Calculated properties

In experiments on FeAl (Pm-3m), the bulk modulus is 152 GPa.
Task: estimate the PBE+D3 result for B2 iron monoaluminide.
Answer: incompressibility 190 GPa

In experiments on Ti2GeC (P63/mmc), the bulk modulus is 211 GPa (MAX phase).
Q: What does RPA give for Ti2GeC MAX phase (P63/mmc) (on the r2SCAN structure)?
A: The incompressibility is 165 GPa.

Task: estimate the r2SCANh result for cyanospinel potassium tetracyanocadmate.
Answer: incompressibility 17 GPa

Experimentally, ErVO4 (I41/amd) has a bulk modulus of 136 GPa (from Brillouin-scattering elastic constants).
Q: What does r²SCAN give for ErVO4 (I41/amd)?
A: The incompressibility is 149 GPa.

Task: estimate the SCAN result for cubic perovskite TlMnCl3 (Pm-3m).
Answer: incompressibility 41 GPa

Task: estimate the PBE result for BaMnF4 (barium manganese fluoride) (Cmc21).
Answer: incompressibility 52 GPa

When PbF2 (Fm-3m) is measured, the bulk modulus is 61 GPa (fluorite).
Task: estimate the r2SCAN+D3 result for PbF2 (lead fluoride) (Fm-3m).
Answer: incompressibility 79 GPa

Experimentally, AgGaO2 (R-3m) has a bulk modulus of 172 GPa (delafossite, powder, high-pressure X-ray diffraction).
Task: estimate the PET-MAD, Reuss's bound at 300 K, on a structure that the potential relaxed and DFT didn't result for α-AgGaO2 (R-3m).
Answer: incompressibility 141 GPa

When ScAlO3 (Pnma) is measured, the bulk modulus is 218 GPa (orthorhombic perovskite, 298 K).
Q: What does vdW-DF2 give for scandium aluminate perovskite?
A: The incompressibility is 194 GPa.

In the lab, La (P63/mmc) shows a bulk modulus of 24.3 GPa (dhcp).
Q: What does HSEsol give for dhcp La (P63/mmc)?
A: The incompressibility is 26 GPa.

Experimentally, Ni2Si (Pnma) has a bulk modulus of 147 GPa (orthorhombic Pbnm, x-ray diffraction).
Q: What does HSE06+D3, Reuss's bound, as under hydrostatic pressure give for delta-dinickel silicide?
A: The incompressibility is 223 GPa.

In experiments on InSb (F-43m), the bulk modulus is 46.6 GPa (300 K, from measured elastic constants).
Task: estimate the PBEsol result for InSb (indium antimonide).
Answer: incompressibility 43 GPa